Computed values

1. BaGaO₇YZn₃ (space group No. 186): r²SCAN (remark: without LO-TO splitting) maximum zone-center phonon frequency (no LO-TO splitting) 685 cm⁻¹
2. Föppl-structure lithium peroxide: r²SCAN (remark: without LO-TO splitting) maximum zone-center phonon frequency (no LO-TO splitting) 835 cm⁻¹; vs measured: highest zone-centre phonon 790 cm⁻¹ (powder, Raman)
3. Be₃O₄Sr (space group No. 190): r2SCANh (remark: without LO-TO splitting) maximum zone-center phonon frequency (no LO-TO splitting) 1014 cm⁻¹
4. MgSe₃Zn₂ (space group No. 9): HSEsol (remark: without LO-TO splitting) maximum zone-center phonon frequency (no LO-TO splitting) 301 cm⁻¹
5. O₁₃RaZr₆ (space group No. 2): r2SCANh (remark: without LO-TO splitting) maximum zone-center phonon frequency (no LO-TO splitting) 796 cm⁻¹
6. perovskite LuGaO3 (space group Pnma): r2SCANh (remark: without LO-TO splitting) maximum zone-center phonon frequency (no LO-TO splitting) 690 cm⁻¹
7. lithium nickel silicate (Li₂NiSiO₄) (space group No. 31): r2SCAN+U (remark: without LO-TO splitting) maximum zone-center phonon frequency (no LO-TO splitting) 936 cm⁻¹
8. Ho₃O₆Sc (space group No. 148): HSE (remark: without LO-TO splitting) maximum zone-center phonon frequency (no LO-TO splitting) 649 cm⁻¹
9. AsCdIn₃Te₄ (space group No. 1): r²SCAN (remark: without LO-TO splitting) maximum zone-center phonon frequency (no LO-TO splitting) 214 cm⁻¹
10. Mg2GeSiN4 (space group Pmn21): r2SCANh (remark: without LO-TO splitting) maximum zone-center phonon frequency (no LO-TO splitting) 889 cm⁻¹
11. BaSc2(SeO3)4 (space group P-1): r2SCANh (remark: without LO-TO splitting) maximum zone-center phonon frequency (no LO-TO splitting) 906 cm⁻¹
12. AlAsSZn (space group No. 31): r2SCANh (remark: without LO-TO splitting) maximum zone-center phonon frequency (no LO-TO splitting) 407 cm⁻¹
13. Li₂N₂Ti (space group No. 164): r²SCAN (remark: without LO-TO splitting) maximum zone-center phonon frequency (no LO-TO splitting) 699 cm⁻¹
14. Al₂B₂BaO₇ (space group No. 155): r2SCAN0 (remark: without LO-TO splitting) maximum zone-center phonon frequency (no LO-TO splitting) 1332 cm⁻¹
15. barium metavanadate (BaV₂O₆) (space group No. 21): r²SCAN (remark: without LO-TO splitting) maximum zone-center phonon frequency (no LO-TO splitting) 1001 cm⁻¹
16. BaGeNa₂Te₄ (space group No. 121): HSE (remark: without LO-TO splitting) maximum zone-center phonon frequency (no LO-TO splitting) 225 cm⁻¹
17. Sc3Ga5O12 (space group Ia-3d): r²SCAN (remark: without LO-TO splitting) maximum zone-center phonon frequency (no LO-TO splitting) 795 cm⁻¹
18. SiSeS (space group P21/c): r2SCAN+rVV10 (remark: without LO-TO splitting) maximum zone-center phonon frequency (no LO-TO splitting) 589 cm⁻¹
19. sulvanite-type copper tantalum telluride: r2SCAN+rVV10 (remark: without LO-TO splitting) maximum zone-center phonon frequency (no LO-TO splitting) 226 cm⁻¹
20. kesterite Ag₂S₄SiZn: r2SCAN+rVV10 (remark: without LO-TO splitting) maximum zone-center phonon frequency (no LO-TO splitting) 503 cm⁻¹
21. huntite-type YAB: r2SCANh (remark: without LO-TO splitting) maximum zone-center phonon frequency (no LO-TO splitting) 1367 cm⁻¹; vs measured: highest zone-centre phonon 1353 cm⁻¹ (powder, IR absorption in KBr)
22. ClNSi (space group No. 29): r²SCAN (remark: without LO-TO splitting) maximum zone-center phonon frequency (no LO-TO splitting) 998 cm⁻¹
23. barium antimonate (BaSb₂O₆) (space group No. 162): PBE0 (remark: without LO-TO splitting) maximum zone-center phonon frequency (no LO-TO splitting) 682 cm⁻¹
24. Na2Pt(OH)6 (space group P-3): r2SCAN+rVV10 (remark: without LO-TO splitting) maximum zone-center phonon frequency (no LO-TO splitting) 3539 cm⁻¹
25. Mg2Zn3SeS4 (space group I-4m2): r²SCAN (remark: without LO-TO splitting) maximum zone-center phonon frequency (no LO-TO splitting) 401 cm⁻¹
26. Hf₇O₁₆Sr₂ (space group No. 148): HSE (remark: without LO-TO splitting) maximum zone-center phonon frequency (no LO-TO splitting) 794 cm⁻¹
27. GaS₆Sm₃ (space group No. 36): r²SCAN (remark: without LO-TO splitting) maximum zone-center phonon frequency (no LO-TO splitting) 366 cm⁻¹
28. monoclinic yttrium oxide: PBE0 (remark: without LO-TO splitting) maximum zone-center phonon frequency (no LO-TO splitting) 617 cm⁻¹; vs measured: Y2O3 (Ia-3): highest zone-centre phonon 592 cm⁻¹ (powder, Raman)
29. Bi₂O₁₁Te₄ (space group No. 15): r2SCANh (remark: without LO-TO splitting) maximum zone-center phonon frequency (no LO-TO splitting) 790 cm⁻¹
30. CrFe₃O₁₆V₄ (space group No. 5): r2SCAN+U (remark: without LO-TO splitting) maximum zone-center phonon frequency (no LO-TO splitting) 950 cm⁻¹
31. Bi₂MgMnO₆ (space group No. 146): r2SCAN+U (remark: without LO-TO splitting) maximum zone-center phonon frequency (no LO-TO splitting) 682 cm⁻¹
32. CoO₆Sr₂Te (space group No. 148): r2SCAN+U (remark: without LO-TO splitting) maximum zone-center phonon frequency (no LO-TO splitting) 731 cm⁻¹; vs measured: CoO6Sr2Te (P21/c): highest zone-centre phonon 753 cm⁻¹ (powder, 295 K, unpolarised Raman scattering)